Calculated properties

Al3PSb2 (space group I-4m2, #119), +1% biaxial strain in the (110) plane, other dimensions held by r2SCANh => computed minimum direct band gap 1.596 eV
metacinnabar (HgS), +0.5% uniaxial strain along [001] by r2SCAN meta-GGA => computed energy gap 0.00 eV; vs experimental value: HgS (F-43m): optical gap = 0.54 eV (film, absorption edge from transmission and reflection)
ScGaAl2N4 (space group P4mm, #99) by DFT (PBEsol) => harmonic average of the effective mass of holes over crystal directions 0.295 m0, arithmetic mean of the Voigt and Reuss shear moduli 171.0 GPa, Hill-averaged Young's modulus 411.1 GPa, elastic modulus C11 486.4 GPa, elastic modulus C12 44.66 GPa
MnCuPtAu (space group Pmmm, #47), on the lattice of MnIrPtAu by DFT (PBEsol) => electronic DOS in a window of about ±0.4 eV centered on the Fermi energy 0.340 states/eV per atom, highest zone-center phonon frequency of the computed cell 217.8 cm-1, highest spin moment of any atom 4.005 Bohr magnetons
Sr3In4 (space group Immm, #71) by PET-OMAD-S (machine-learned potential) => arithmetic mean of the Voigt and Reuss shear moduli 19.41 GPa, Hill-averaged Young's modulus 47.29 GPa, isotropic Poisson ratio (VRH) 0.218, polycrystalline P-wave velocity 3.187 km/s, vt (polycrystal) 1.914 km/s, ΘD (elastic) 197.9 K
Ta8Al (space group I4/mmm, #139), -0.5% biaxial strain in the (001) plane by PET-OMAD-S (machine-learned potential) (remark: without LO-TO splitting) => highest optical phonon frequency at Γ 314 cm-1
NbWGeC3 (space group P3m1) by r2SCAN+rVV10 => enthalpy of formation 0.36 eV/atom
La4IrZn3 (space group P4/mmm) by DFT (PBEsol) => electronic DOS in a window of about ±0.2 eV centered on the Fermi energy 0.824 states/eV per atom, arithmetic mean of the Voigt and Reuss shear moduli 21.69 GPa, Hill-averaged Young's modulus 58.47 GPa, elastic modulus C11 103.9 GPa, elastic modulus C12 39.26 GPa, elastic modulus C13 51.33 GPa
Zr2RuSi2 (space group Immm, #71) by r2SCAN meta-GGA => electronic DOS in a window of about ±0.2 eV centered on the Fermi energy 0.517 states/eV per atom
TiAl2Si (space group Cmcm, #63) by DFT (PBEsol) => lowest zone-center optical phonon frequency (negative if imaginary) 120.5 cm-1, electron-phonon coupling parameter 0.335, electronic mean free path at T = 300 K 6.557 nm
Ag2SbAlS4 (space group I-4, #82) by HSE06 hybrid DFT => effective mass of electrons 0.74 m0
In3BN2P2 (space group P-4m2), +0.75% biaxial strain in the (001) plane by HSE06 hybrid DFT => electronic DOS in a window of about ±0.2 eV centered on the Fermi energy 0.050 states/eV per atom, strain energy per atom 0.959 meV atom⁻¹, mean in-plane stress σ∥ (positive = tensile) 1.242 GPa
Ta2Si (space group P-3m1, #164), -3% biaxial strain in the (10-10) plane by r2SCAN+rVV10 => V/N 17.2 Å^3/atom
ScAlN2 (space group R-3m, #166) by PBEsol on HSE06 bands + SOC => μn (directional avg., T = 300 K) 529.1 cm²/(V s), basal-plane electron mobility at 300 K 519.5 cm²/(V s), c-axis electron mobility μn (300 K) 548.3 cm²/(V s), one-third of the trace of the hole mobility tensor at 300 K 353.3 cm²/(V s), hole mobility perpendicular to the c axis at 300 K 197.7 cm²/(V s), c-axis hole mobility at 300 K 664.4 cm²/(V s)
BaZrAsPO8 (space group Cm, #8) by HSE06 hybrid DFT => mass density 4.076 g/cm3, ⟨dNN⟩ 1.732 Å, length of lattice vector a 8.680 Å, cell parameter along the b axis 5.454 Å, lattice parameter c 7.966 Å, β (conventional cell) 92.56 deg
CrAu5 (space group P2/m, #10) by r2SCAN+rVV10 (remark: not the ground state) => V/N 16.9 Å^3/atom
Rb2La2SSe3 (space group P3m1, #156) by vdW-DF-cx => V/N 32.4 Å^3/atom
In2SeS (space group P2/m, #10) by r2SCAN meta-GGA => V/N 26.3 Å^3/atom
BaTa2As2O11 (space group R-3m, #166), -1.2% biaxial strain in the (11-20) plane by r2SCAN meta-GGA => V/N 15.3 Å^3/atom
In6BiSb2Te2Se (space group C2/m, #12) by GAM => enthalpy of formation 0.03 eV/atom
HfV3S3Se5 (space group P3m1) by rVV10 => mass density 5.390 g/cm3, ⟨dNN⟩ 2.504 Å, length of lattice vector a 3.496 Å, lattice parameter c 23.93 Å, mean bond length between the V site and its 6 nearest neighbours 2.501 Å
CsRbLa2O4 (space group P-6m2, #187), +3% biaxial strain in the (0001) plane, other dimensions held by r2SCAN+D3(BJ) => static relative permittivity 24.5
SiP (space group P-3m1, #164) by HSE06+D3(BJ) => computed minimum direct band gap 2.648 eV; vs experimental value: SiP (Cmc21): band gap = 1.71 eV
Na3LiSn2O6 (space group P1, #1) by DFT-LDA => effective mass of electrons 0.39 m0